Simulation summary

formula, lab value, functional, calculated bandgap energy [eV]
rutile-type silica, "optical gap = 8.75 eV (single crystal, 290 K, optical absorption threshold)", DFT-LDA, 5.35